Simulation summary

* LiNbO2 [P63/mmc]: G0W0 with spin-orbit coupling calculated band gap 2.4 eV
* trigonal F<sub>6</sub>Li<sub>2</sub>Si [#150]: GW (G0W0@r2SCAN) calculated band gap 14.4 eV
* trigonal Ca<sub>7</sub>O<sub>48</sub>Ru<sub>16</sub>Ti [#157]: HSE06 hybrid DFT calculated band gap 1.3 eV
* tetragonal As<sub>2</sub>Mg<sub>4</sub>S [#122]: HSE06 hybrid DFT calculated band gap 1.8 eV
* CaCu2S2 [P-3m1]: an optimally tuned hybrid with spin-orbit coupling calculated band gap 2.7 eV
* orthorhombic AgAsCaO<sub>4</sub> [#62]: G0W0 with spin-orbit coupling calculated band gap 4.1 eV
* orthorhombic MoRu<sub>2</sub>V<sub>3</sub> [#65]: r2SCAN meta-GGA calculated band gap 0.0 eV
* CaZnSe2 [P-4m2]: G0W0 with spin-orbit coupling calculated band gap 3.0 eV
* orthorhombic BaCu<sub>2</sub>In<sub>5</sub> [#71]: r2SCAN meta-GGA calculated band gap 0.0 eV
* Cd3BeTe4 [P-43m]: HSE06 hybrid DFT calculated band gap 2.1 eV
* Nowotny–Juza LiNZn: r2SCAN+rVV10 calculated band gap 1.1 eV [observed: band gap = 1.98 eV (photoacoustic spectroscopy)]
* triclinic Hf<sub>16</sub>O<sub>48</sub>TiZn<sub>15</sub> [#1]: HSE06 hybrid DFT calculated band gap 1.3 eV
* monoclinic Ba<sub>2</sub>S<sub>4</sub>Si [#11]: HSE06 hybrid DFT calculated band gap 4.1 eV
* orthorhombic La<sub>2</sub>O<sub>4</sub>Pd [#64]: HSE06 hybrid DFT calculated band gap 1.4 eV
* trigonal AsO<sub>72</sub>Ta<sub>15</sub>Zn<sub>32</sub> [#143]: HSE06 hybrid DFT calculated band gap 4.8 eV
* lithium aluminum selenide [I-42d]: HSE06 hybrid DFT calculated band gap 3.9 eV [observed: LiAlSe2 (Pna21): band gap = 3.6 eV (powder, optical band gap)]
* LaAsTe [Pnma]: r2SCAN+rVV10 calculated band gap 0.2 eV
* rhombohedral MgO<sub>6</sub>Ti<sub>2</sub>Zn [#146]: DD-r2SCANH with spin-orbit coupling calculated band gap 5.6 eV
* orthorhombic ordered MgSe<sub>0.8</sub>S<sub>0.2</sub> [#71]: HSE06 hybrid DFT calculated band gap 2.7 eV
* triclinic Ag<sub>23</sub>F<sub>8</sub>NaS<sub>8</sub> [#1]: evGW0 calculated band gap 1.6 eV
* tetragonal Be<sub>4</sub>Cd<sub>3</sub>CuP<sub>16</sub>Sn<sub>8</sub> [#82]: r2SCAN meta-GGA calculated band gap 0.0 eV
* orthorhombic Er<sub>7</sub>Ni<sub>2</sub>Te<sub>2</sub> [#44]: r2SCAN+rVV10 (remark: 4f levels left out) calculated band gap 0.0 eV
* orthorhombic O<sub>5</sub>Sr<sub>2</sub>Zn<sub>3</sub> [#71]: HSE06 hybrid DFT calculated band gap 2.0 eV
* monoclinic In<sub>7</sub>N<sub>8</sub>Y [#8]: G0W0 with spin-orbit coupling calculated band gap 0.9 eV